η-Hf3N2 in R-3m | r2SCAN+rVV10 | volume per atom 13.8 Å³/atom
Mn1 Ni2 Sb2 V1 in P4̄m2 | GGA-PBE | magnetic moment 1.00 μ_B/atom
B4 Cr2 Mn1 W1 in Imm2 | GGA-PBE | ΔH_f -0.46 eV per atom
Ac3 Ag1 Hf1 S7 in P6₃ | HSE | volume per atom 25.7 Å³/atom
Ba5 Sn3 in I4/mcm | r²SCAN | ΔH_f -0.77 eV per atom
black As | r2SCAN+rVV10 | theoretical energy band gap 0.00 eV [experimental value: band gap 0.3 eV (black arsenic, direct, bulk)]
Ge1 O6 Si2 in Cm, temperature: 1200 | PET-MAD, by classical dynamics at 300 K | linear thermal expansivity at 300 K by molecular dynamics using a universal machine-learned force field 15.1 ×10⁻⁶ K⁻¹
MgFe2TiO6 in R3 | r2SCAN+U | density ρ 4.55 g/cm³ | decomposition energy ΔE_d (compound minus competing phases) 26 meV/atom
Ga1 Na2 O4 Tl3 in P1 | r²SCAN | theoretical energy band gap 1.97 eV
NaCoS2 in Fd-3m | HSE | theoretical E_g^dir 2.38 eV
Al1 Li1 O2 in P2/m | r²SCAN | volume per atom 7.8 Å³/atom [experimental value: Al1 Li1 O2 (P41212): volume 10.43 Å³/atom (345 K, diffraction)]
Ca1 O6 Pb2 W1 in R3 | r²SCAN | magnetic moment 0.00 μ_B/atom